Computed values

Crystal  Symmetry  Functional  Calculated minimum direct band gap [eV]  expt.
tetragonal Mg2Ag2CS  P4mm, #99  AM05  0.422  -
orthorhombic ordered In0.5Al0.5P0.75As0.25  Pmm2, #25  PBEsol  1.282  -
orthorhombic AlGa2N3  Imm2, #44  HSE06@PBE  3.808  AlGa2N3 (alloy, P63mc): band gap 4.09 eV (film, photoluminescence peak)
monoclinic ordered Mg0.25Cd0.25Zn0.5O  Pm, #6  HSE06@PBE  2.318  -